Computed values

DFT-PBEsol predicts that cubic MoNiSi (F-43m) (on the lattice of TaNiSi) has a net moment of 0.53 μB per atom.

PET-OMat-S (machine-learned potential) predicts that alpha′-CoFe (-3.6% biaxial strain in the (001) plane, other dimensions held) has an energy relative to the unstrained cell of 25.65 meV/atom and a mean in-plane stress, positive in tension of -7.676 GPa.

In experiments on unstrained NiO (NaCl type, rhombohedrally distorted, R-3m), the ordered moment is 1.8 μB (for Ni). DFT-PBE predicts that rhombohedral NiO (R-3m) (+3% biaxial strain in the (0001) plane) has a largest spin moment on one atom of 1.356 μB, an energy relative to the unstrained cell of 12.43 meV/atom and a mean in-plane stress, positive in tension of 7.222 GPa.

GW (G0W0@PBE) gives rhombohedral WO2 (R3m) a computed band gap of 1.74 eV.

DFT-PBE gives trigonal Sc2AlN3 (P-3m1) (+2.4% uniaxial strain along [0001]) a lattice constant a of 3.095 Å, a lattice constant c of 7.735 Å, a density of 4.114 g/cm³, a mean distance to the nearest neighbour of 2.186 Å, a shortest distance from Al to its first shell of neighbours of 2.130 Å and a longest distance from Al to its first shell of neighbours of 2.130 Å.

DFT-PBEsol gives cubic CaTiO3 (Pm-3m) (on the lattice of PbTiO3) (remark: doubtful) a hole mass (harmonic mean over directions) of 1.272 m_e.

SevenNet-l3i5 (machine-learned potential) predicts that tetragonal Fe2Co3Pt3 (P-4m2) (remark: without LO-TO splitting) has a top optical phonon of 280 cm⁻¹.

PET-OMAD-S (machine-learned potential) gives orthorhombic Sc7BN8 (Cmmm) a volume of 10.6 Å³ per atom.

DFT-PBE gives rhombohedral NbMoAl10 (R-3) a density of states within about 0.4 eV of the Fermi level of 0.223 states/eV per atom.

DFT-PBE predicts that ScInGa2O6 (R3) has a mean electron mass of 0.29 electron masses.

Experimentally, BaZr0.5Sn0.5O3 (alloy, Pm-3m) has a band gap of 4.2 eV (UV-vis diffuse reflectance at room temperature). HSE06@PBE predicts that tetragonal Ba2ZrSnO6 (P4/mmm) has a computed band gap of 3.63 eV.

DFT-PBE predicts that orthorhombic Al3AsSb2 (Imm2) has a hole mass (harmonic mean over directions) of 0.179 m_e, a shear modulus (Hill average) of 32.83 GPa, a Young's modulus (Hill average) of 81.93 GPa, a Poisson's ratio (Hill average) of 0.248 and a Vickers hardness (empirical estimate) of 4.957 GPa.